Computed values

## Mn3Pt in P-4m2
r²SCAN results
bulk modulus B0: 122 GPa
expt.: Mn3Pt (Pm-3m): bulk modulus 111 GPa

## PtAlO2 in R-3m
r²SCAN results
remark: metallic, and in good metals electrons carry most of the heat
bulk-to-shear modulus ratio: 1.94
longitudinal sound velocity: 6.29 km/s
transverse wave speed cT: 3.48 km/s
Debye velocity: 3.87 km/s
Debye temp.: 529 K
minimum lattice thermal conductivity: 1.5 W/m-K

## CsKTiSe3 in C2/m
r²SCAN+rVV10 shifted to the HSE06 gap results
n∞: 2.15
high-frequency relative permittivity: 4.62
refractive index n (λ = 589 nm): 2.40
birefringence Δn at long wavelengths: 0.215
optical birefringence at 589 nm: 0.246
threshold energy for direct absorption of 1 per micrometer: 2.18 eV

## C13H14BrNO4 in C2
r²SCAN+rVV10 shifted to the HSE06 gap results
threshold energy for direct absorption of 1 per micrometer: 3.85 eV
theoretical absorption threshold measured from the band-gap energy: 0.07 eV
threshold energy for direct absorption of 10 per micrometer: 5.41 eV
absorption coefficient at 589 nm from direct transitions: 0.00 per μm
photovoltaic efficiency limit of a 0.5 μm film from direct optical transitions: 0.2 %

## La2NiIr4Sb3 in P-4m2
r²SCAN results
volume: 20.6 Å3/atom

## NaFe3Al6Si6O21(BO3)3F in R3m
r²SCAN+U results
mean net atomic charge of F from Bader analysis: -0.82 e

## Rb3Na2AgF9 in C2/m
r²SCAN results
net magnetic moment μ: 0.07 Bohr magnetons per atom

## LaWN3 in C2/c
HSE06 results
theoretical minimum direct band gap: 3.45 eV
theoretical band gap including spin-orbit coupling: 3.39 eV
theoretical direct band gap with SOC: 3.42 eV
expt.: LaWN3 (R3c): smallest direct gap 2.2 eV (powder), band gap 1.2 eV (powder)